Simulation summary

phosphorus tribromide in No. 173, (0001) in-plane biaxial strain of -1%; PBE0; theoretical band gap 4.66 eV
B2CrZr2 in No. 127, (001) in-plane biaxial strain of +3%; PBE (remark: not the ground state); relative change in the (001) interplanar spacing -1.775 %
lithium digermanate in No. 37; HSE06@PBE; theoretical band gap 5.25 eV
HgCdSe2 in P3m1, at 1 GPa; rev-vdW-DF2; atomic volume 29.6 Å³/atom
ordered KCl0.75Br0.25 in No. 166, +3% biaxial strain in (0001), no Poisson relaxation; RPBE+D3; electron effective mass 0.45 mₑ
Cu5MgO6 in No. 156; PBE; calculated density 5.163 g cm⁻³; mean nearest-neighbor separation 1.952 Å; cell length a 3.200 Å; lattice parameter c 15.88 Å; average Cu-site bond length (4 nearest neighbors) 1.970 Å
sellaite (magnesium fluoride), (001) in-plane biaxial strain of -3.6%; GW (G0W0@PBE); theoretical minimum direct band gap 11.64 eV; vs measured: unstrained MgF2 (P42/mnm): band gap 12.4 eV (reflectance)
CNb2O2, two-dimensional crystal, isotropic in-plane strain of -1%; PW91; average DOS within approximately ±0.2 eV of the Fermi level 0.204 states/eV per atom
nickel monoaluminide in No. 166, uniaxial strain ε = +0.8% along [1-100]; PBEsol; lattice parameter c 11.57 Å; calculated density 5.815 g cm⁻³; mean nearest-neighbor separation 2.480 Å; min. Al–1NN distance 2.480 Å; distance from aluminum to the furthest atom in its first coordination sphere 2.714 Å; average strain perpendicular to the loading direction -0.245 %; vs measured: unstrained NiAl (B2, Pm-3m): density 5.9 g/cm³
MoReS2Se2, two-dimensional crystal; PBE; cell length a 3.194 Å; cell parameter along the b axis 5.655 Å; mean nearest-neighbor separation 2.438 Å; thickness between the outermost atoms 3.471 Å
elpasolite CLLC, +2.25% shear, axes [001] and [110]; PBEsol; mean nearest-neighbor separation 2.802 Å; min. La–1NN distance 2.741 Å; distance from lanthanum to the furthest atom in its first coordination sphere 2.741 Å
Al3N7Sc4 in No. 166, (0001) in-plane biaxial strain of +1%; r2SCAN; atomic volume 10.3 Å³/atom
MgZn4O5 in C2/m, +0.75% uniaxial strain along [001]; r2SCAN; strain energy per atom 0.450 meV atom⁻¹; σ_uniaxial (tensile > 0) 2.002 GPa
GaIn2O6Y in No. 146, uniaxial strain ε = +1% along [1-100]; PBE; electron effective mass 0.25 mₑ
TaNbCN in P4/mmm, -1.2% biaxial strain in the (001) plane; PBE; atomic volume 10.8 Å³/atom
AgAsS3Sr in No. 9; HSE06@PBE; theoretical minimum direct band gap 3.105 eV
Ti2RuCu in P4mm; PBEsol; bulk resistivity × MFP, basal plane 10.49 10⁻¹⁶ Ω m²; ρ_0λ along c 8.650 10⁻¹⁶ Ω m²
cubic ClCsO4 in No. 216, (111) in-plane biaxial strain of +3.6%; RPBE (remark: without LO-TO splitting); top zone-centre optical mode 1033 cm⁻¹
spinel Co2FeO4; PBE; average DOS within approximately ±0.4 eV of the Fermi level 0.513 states/eV per atom; spin polarisation near the Fermi level -79.86 %; largest atomic spin magnetic moment 3.427 Bohr magnetons
O6SnTe2 in No. 205; PBE; calculated density 4.864 g cm⁻³; mean nearest-neighbor separation 1.907 Å; cell length a 8.625 Å; average Te-site bond length (3 nearest neighbors) 1.887 Å
KCuNbN2 in P-4m2, +0.8% biaxial strain in the (100) plane; revTPSS; average DOS within approximately ±0.2 eV of the Fermi level 0.527 states/eV per atom
ordered InP0.875As0.125 in No. 146, uniaxial strain ε = -3.6% along [0001]; PBEsol; strain energy per atom 8.912 meV atom⁻¹; σ_uniaxial (tensile > 0) -3.219 GPa
HfO6Sn2Zr in No. 123; MACE-MPA-0 (machine-learned potential) (remark: without LO-TO splitting); top zone-centre optical mode 745 cm⁻¹
AgO2Y in No. 187, initial space group P3m1; WC; E_f -2.12 eV per atom
Ba2H6Hg in No. 139; LDA; E_f -0.59 eV per atom
Ba2GaS5Y in No. 36, (010) in-plane biaxial strain of -1.5%; TPSS; theoretical band gap 1.90 eV
Au2CoIn in No. 156; PBE; average DOS within approximately ±0.2 eV of the Fermi level 0.865 states/eV per atom; mean magnitude of the group velocity on the Fermi surface 2.848 10⁵ m/s; spin polarisation near the Fermi level -65.73 %; largest atomic spin magnetic moment 1.595 Bohr magnetons
HgS2Sn in No. 187, lattice fixed to that of CdSnS2; rev-vdW-DF2; mean nearest-neighbor separation 2.574 Å; average Hg-site bond length (3 nearest neighbors) 2.448 Å
ordered GaSe0.5S0.5 in No. 31; PBEsol; calculated density 4.923 g cm⁻³; cell length a 3.740 Å; average Ga-site bond length (4 nearest neighbors) 2.428 Å
δ-Al3Ni2; PBE; cell length a 4.042 Å; lattice parameter c 4.905 Å; calculated density 4.746 g cm⁻³; mean nearest-neighbor separation 2.444 Å; vs measured: a = 4.03, c = 4.89 Å (D5_13), density 4.9 g/cm³
titanium dioxide in No. 152; HSEsol; theoretical minimum direct band gap 4.912 eV; vs measured: TiO2 (anatase, I41/amd): smallest direct gap 3.5 eV
HfTi3Si4 in P21/m; r2SCAN; average DOS within approximately ±0.4 eV of the Fermi level 0.351 states/eV per atom